formula & space group & system & theory & remark & enthalpy of formation [eV/atom] & measured \\
\hline
Al$_{3}$GaPSb$_{2}$As & Pm, No. 6 & - & PET-MAD-S 1.6 (machine-learned potential) & - & -0.39 & - \\
Ge$_{3}$CSi$_{6}$ & Cm, No. 8 & - & AM05 & doubtful: it includes the strain energy of another functional's geometry & 0.17 & - \\
wollastonite (calcium metasilicate) & P-1, No. 2 & - & PBEsol & - & -3.12 & formation enthalpy = -1635 kJ/mol (298 K, Kubaschewski's thermochemical tables) \\
NbWO$_{4}$ & Cmmm, No. 65 & - & PBEsol & - & -2.29 & - \\
IrLaSi$_{3}$ & I4mm, No. 107 & - & PBE & doubtful: it includes the strain energy of another functional's geometry & -0.83 & - \\
ordered Sn$_{0.5}$Si$_{0.5}$O$_{2}$ & P2, No. 3 & - & SevenNet-l3i5 (machine-learned potential) & - & -2.03 & - \\
ordered In$_{0.5}$Ga$_{0.5}$S & P6$_{3}$mc, No. 186 & two-dimensional crystal, 1L nanosheet & optB88-vdW & doubtful: it includes the strain energy of another functional's geometry & -0.62 & - \\
GaTeCl & Pnnm, No. 58 & - & r2SCAN+D3(BJ) & - & -0.87 & - \\
Cu$_{2}$HgAgLa$_{4}$Sb$_{8}$ & I-42m, No. 121 & - & PBEsol & - & -0.71 & - \\
ordered TaAs$_{0.5}$P$_{0.5}$ & P-6m2, No. 187 & - & revPBE & doubtful: it includes the strain energy of another functional's geometry & -0.66 & - \\
Bi2Sb2S3Te2Se & Cm & - & r2SCAN & doubtful: it includes the strain energy of another functional's geometry & -0.24 & - \\
YTaCl8 & P2, No. 3 & - & LDA & doubtful: it includes the strain energy of another functional's geometry & -1.85 & - \\
ordered W$_{0.5}$Mo$_{0.5}$O$_{3}$ & Pm, No. 6 & two-dimensional crystal, 1L nanosheet & LDA & doubtful: it includes the strain energy of another functional's geometry & -2.24 & - \\
Ni$_{5}$Co$_{4}$Fe$_{3}$ & Pm, No. 6 & - & SevenNet-0 (machine-learned potential) & - & -0.02 & - \\
Zn$_{2}$MgLiCaBa & Pm, No. 6 & - & PBE & - & -0.12 & - \\
Ge$_{5}$Si & P3m1, No. 156 & - & PET-OMat-S (machine-learned potential) & - & 0.01 & - \\